First-principles data

| formula | space group | case | functional | remark | result | experiment |
|---|---|---|---|---|---|---|
| skippenite (Bi2Se2Te) | - | O dopant on a Se site, 1 of 14 replaced | DSH | - | computed largest E_g near the Fermi energy 1.278 eV; computed highest occupied to lowest unoccupied eigenvalue gap 1.278 eV | undoped Bi2Se2Te (alloy, R-3m): band gap 0.25 eV (ARPES at 10-80 K) |
| SnLa2SrO6 | #146 | Ce dopant on a La site (site 2 of 2), 1 of 8 replaced | RS-DDH | doubtful | computed largest E_g near the Fermi energy 3.378 eV | - |
| breyite (CaSiO3) | - | Zr dopant on a Ca site (site 2 of 3), 1 of 6 replaced | hybrid DFT (HSE06) | - | computed largest E_g near the Fermi energy 5.382 eV; computed highest occupied to lowest unoccupied eigenvalue gap 0.777 eV; net spin magnetisation per cell 2 Bohr magnetons; largest local magnetic moment (spin contribution) 1.292 Bohr magnetons | - |
| HgCd6S4Se3 | #160 | In dopant on a Cd site (site 4 of 6), 1 of 18 replaced | hybrid DFT (HSE06) | - | computed largest E_g near the Fermi energy 0.882 eV; computed highest occupied to lowest unoccupied eigenvalue gap 0.000 eV | - |
| chalcopyrite GaAgSe2 | - | - | hybrid DFT (HSE06) | - | computed largest E_g near the Fermi energy 1.422 eV; computed highest occupied to lowest unoccupied eigenvalue gap 1.422 eV | band gap 1.83 eV (chalcopyrite, 300 K) |
| VMgO3 | #63 | Ru dopant on a vanadium site, 1 of 6 replaced | DFT (r2SCAN) | - | computed largest E_g near the Fermi energy 1.453 eV; computed highest occupied to lowest unoccupied eigenvalue gap 1.453 eV | - |
| Sc2I3 | #12 | Ti dopant on a Sc site (4-fold site), x_Ti = 12.5% | HSE06+D3(BJ) | - | computed largest E_g near the Fermi energy 0.912 eV; computed highest occupied to lowest unoccupied eigenvalue gap 0.912 eV; net spin magnetisation per cell 1 Bohr magnetons; largest local magnetic moment (spin contribution) 1.221 Bohr magnetons | - |
| CdAs2 | #98 | Ru dopant on a Cd site, 1 of 8 replaced | hybrid DFT (HSE06) | - | computed largest E_g near the Fermi energy 0.609 eV; computed highest occupied to lowest unoccupied eigenvalue gap 0.609 eV; net spin magnetisation per cell 2 Bohr magnetons; largest local magnetic moment (spin contribution) 1.488 Bohr magnetons | undoped CdAs2 (I4122): band gap 1.0 eV (approximate value, crystalline) |
| Ga2Se5 | #87 | Zn dopant on a Ga site, 1 of 8 replaced | DFT (r2SCAN) | - | computed largest E_g near the Fermi energy 1.970 eV; computed highest occupied to lowest unoccupied eigenvalue gap 0.000 eV | - |
| BiAlCa2O6 | #14 | - | hybrid DFT (HSE06) | doubtful: the result may have an error that comes from the set-up or the analysis | computed largest E_g near the Fermi energy 3.472 eV | - |
| Ba2LaNbO6 | P21/c | neutral Nb-on-La antisite, 40-atom cell | DFT (r2SCAN) | doubtful: the moment doesn't fit the electron count, so bands are partly filled on this k-mesh | computed largest E_g near the Fermi energy 2.612 eV; computed highest occupied to lowest unoccupied eigenvalue gap 0.000 eV | - |
| La2NaC3O9F | #187 | B dopant on a C site (site 1 of 2), 1 of 9 replaced | hybrid DFT (HSE06) | - | computed largest E_g near the Fermi energy 4.864 eV; computed highest occupied to lowest unoccupied eigenvalue gap 1.352 eV; net spin magnetisation per cell 1 Bohr magnetons; largest local magnetic moment (spin contribution) 0.246 Bohr magnetons | - |